DFT results

α-LiAlO2 in R-3m, (11-20) surface, 7.0 Å film by rSCAN (remark: doubtful: it includes the strain energy of another functional's geometry) => surface energy 2.36 J/m²
TiSiGe in F222, (110) surface, 6.4 Å film by r2SCAN meta-GGA => workfunction 4.71 eV
stishovite (SiO2) in P42/mnm by r2SCAN+D3(BJ) => calculated largest energy gap near the Fermi level 6.630 eV, calculated highest occupied to lowest unoccupied eigenvalue gap 6.630 eV [experimental value: optical gap 8.75 eV (single crystal, 290 K, optical absorption threshold)]
(100) CCaO2Sc2 surface in I4/mmm, #139, 5.9-Å-thick slab by SevenNet-0 (machine-learned potential) => surface energy 1.01 J/m²
(010) ordered Sn0.5Ge0.5S surface in Cm, #8, 3.9-Å-thick slab by HSE06@PBE => calculated E_g 1.70 eV
HfTiS2Se2, Br substituting for S in a sheet, under -1.6% of biaxial strain in its plane, 8.33% Br by GGA-PBEsol (remark: doubtful) => workfunction 5.22 eV
CoCu3 in Pm-3m by GGA-PBEsol => net magnetic moment μ 0.33 Bohr magnetons per atom
(010) Pt2S2SeTe surface in Cm, #8, 7.5-Å-thick slab by DFT-LDA => calculated E_g 0.00 eV
BaSn5, (11-20)-oriented film, approximately 8 Å thick by GGA-PBEsol => lattice parameter along the a axis 7.060 angstrom, cell parameter along the b axis 9.238 angstrom, average nearest-neighbor distance ⟨d_NN⟩ 3.159 angstrom, thickness between the outermost atoms 5.295 angstrom
Pb2TeO5 in C2/c, neutral O vacancy (site 2 of 3), 32-atom cell by GGA-PBEsol => average nearest-neighbor outward relaxation at the defect site -0.116 angstrom, largest host-atom relaxation distance 0.424 angstrom
Ba2CoMnO5 in P4/mmm by GGA-PBE => volume 14.0 Å3/atom
CuAu-I-type MnPt, neutral v_{Mn} defect, supercell of 32 atoms, under platinum-rich conditions by MACE-MPA-0 (machine-learned potential) (remark: doubtful: it relaxed to a cell whose proportions differ from the given one's by over 8%) => E_f 0.74 eV
InGaSeTe in C2 by DFT-LDA => harmonic average of the effective mass of holes over crystal directions 0.438 m_e
ordered Pt2Ge0.5Si0.5 in Cmmm, #65, neutral Si_{Ge} defect, simulation box of 24 atoms by GGA-PBE => DOS within ~0.4 eV of E_F 0.278 states/eV per atom
rutile CrO2 in P42/mnm, (001) surface, 5.8 Å film by DFT-LDA (remark: doubtful: it includes the strain energy of another functional's geometry) => surface energy 1.86 J/m²
ordered Cd0.5Zn0.5Cl2 in C2/m, #12 by PBE+D3(BJ) => volume 23.1 Å3/atom
BN in Fmm2, #42, two-dimensional (2D) nanosheet, 4 layers thick by rev-vdW-DF2 => cleaving energy 0.37 J/m²
Sb4Se3Te3 in C2/m, (010) surface, 6.2 Å film by GGA-PBEsol => surface energy 0.47 J/m²
(100) anti-Ruddlesden–Popper Bi2Ca4O surface, 11.7-Å-thick slab by r2SCAN meta-GGA => workfunction 3.26 eV
TaNbW2S8, sheet by GGA-PBEsol (remark: doubtful: it includes the strain energy of another functional's geometry) => enthalpy of mixing from the two-dimensional end members NbWS4 and TaWS4 of the same structure type -0.345 meV per atom
Al3Ga2InN6 in Cm, #8, neutral v_{N} defect (site 6 of 6), 36-atom cell, chemical potentials of the pure elements by GGA-PBE => E_f 4.19 eV
naquite (FeSi) by GGA-PBE => ΔE_f -0.51 eV atom⁻¹ [experimental value: formation enthalpy -80.33 kJ/mol (298 K)]
AgCs2S4Ta in Fddd, #70 by GGA-PBE => volume 34.0 Å3/atom [experimental value: volume 32.40 Å³/atom (diffraction)]
(001) gamma-CuTi surface, 17.5-Å-thick slab by GGA-PBEsol => workfunction 4.27 eV